First-principles data

According to PBEsol, neutral Sc(As) in rock-salt scandium monoarsenide (32-atom cell) has a mean outward shift of the defect site's first shell of neighbours of 0.175 Å and a largest shift of a host atom of 0.843 Å.

At the PET-OMat-S (machine-learned potential) level, AgBS2 (I-42d) shows a formation energy of -0.24 eV per atom.

According to PBE, a (001) film of Sr2FeO4 (about 12 Å thick (on the ordered crystal's own axes), with Pb for the outermost Sr) has a work function of 3.64 eV.

At the PBE level, the (101) surface plane of WGe2 (tungsten digermanide) (I4/mmm) (9.3 Å film) shows a mean distance to the nearest neighbour of 2.659 Å, a distance between the film's outermost nuclei of 8.243 Å and a shortest distance between two atoms of 2.633 Å.

At the PET-MAD-S 1.6 (machine-learned potential) level, Bi substituting for Se (site 4 of 6) in MoWSe3Te (P3m1) (1 in 18) (remark: doubtful: it includes the strain energy of another functional's geometry) shows a substitution energy of 1.97 eV.

At the PBEsol level, the (111) surface plane of Pd (palladium) (Fm-3m) (6.7 Å film) shows a mean distance to the nearest neighbour of 2.739 Å, a distance between the film's outermost nuclei of 4.474 Å and a shortest distance between two atoms of 2.739 Å.

According to PW91, the (001) surface plane of θ-CuGa2 (11.5 Å film) has a work function of 4.74 eV.

At the r2SCAN level, a sheet of WMoO6 (Pm) (1 layer) (remark: doubtful) shows an ionization potential of 9.08 eV.

According to PET-OMAD-S (machine-learned potential), Mg(Cd) in SrPdCdGa2 (Cmme) (1 in 6) has a substitution energy of 0.01 eV.

According to PBE+D3(BJ), InGa3Se2S2 (P3m1) has a lattice constant a of 3.755 Å and a lattice constant c of 15.90 Å.

At the PBE level, the (100) surface plane of titanium(IV) oxide(B) (C2/m) (17.6 Å film) shows a mean distance to the nearest neighbour of 1.854 Å, a distance between the film's outermost nuclei of 16.03 Å and a shortest distance between two atoms of 1.732 Å.

At the PBE+D3(BJ) level, a sheet of α-titanium(III) bromide (1 layer) shows a density of states within about 0.2 eV of the Fermi level of 0.750 states/eV per atom, a spin polarisation near the Fermi level of 100 % and a largest spin moment on one atom of 0.756 μB.

At the PBEsol level, Hf2MoWO10 (Cm) (remark: doubtful) shows a mean electron effective mass of 1.16 electron masses.

At the LDA level, the (010) surface plane of orthorhombic dicalcium germanide (4.8 Å film) shows an electron affinity of 0.82 eV.

At the r2SCAN level, WMoGe2Si2 (P4mm) shows a density of states within about 0.4 eV of the Fermi level of 0.146 states/eV per atom.

At the MACE-MPA-0 (machine-learned potential) level, neutral V(Si) (site 4 of 6) in Si6Ge5Sn (P3m1) (36-atom cell, from the pure elements) shows a formation energy of 2.37 eV.

According to PET-OMAD-S (machine-learned potential), Cs2PbSnBr6 (P4/mmm) has a volume of 39.3 Å³ per atom.

At the HSE06@PBE level, a sheet of alpha-SnSe (Pnma) (1 layer) shows an ionization potential of 4.60 eV. As measured, SnSe (orthorhombic (GeS-type, Pnma)) has an ionisation energy of 4.92 eV ((100) face, XPS secondary cut-off).

According to PBE, A15 Nb3Pb has a volume of 19.5 Å³ per atom. Measurements on it find a volume of 18.96 Å³/atom (diffraction).

According to SevenNet-l3i5 (machine-learned potential), Sb(Ru) in 4H-barium ruthenium trioxide (1 in 8) has a substitution energy of -1.08 eV.

According to PBE, the (010) surface plane of Nb2O5 (diniobium pentoxide) (Pmmn) (12.9 Å film) has a theoretical smallest direct gap of 2.275 eV. In experiments on bulk Nb2O5 (orthorhombic, Pbam), the band gap is 3.5 eV.

At the PW91 level, the (001) surface plane of anatase hafnium(IV) oxide (13.2 Å film) (remark: doubtful: it includes the strain energy of another functional's geometry) shows a surface energy of 1.27 J/m².

According to r2SCAN, Al(As) in SrMn2As2 (P-3m1) (1 in 12) (remark: not the ground state) has a density of states within about 0.4 eV of the Fermi level of 0.724 states/eV per atom, a spin polarisation near the Fermi level of -33.49 %, a net spin moment of the cell of 40.44 μB and a largest spin moment on one atom of 3.784 μB.

At the HSE06@PBE level, the (110) surface plane of zinc-blende indium monophosphide (4.2 Å film) shows a theoretical band gap of 2.46 eV. When bulk InP (zinc blende, F-43m) is measured, the band gap is 1.34 eV (300 K).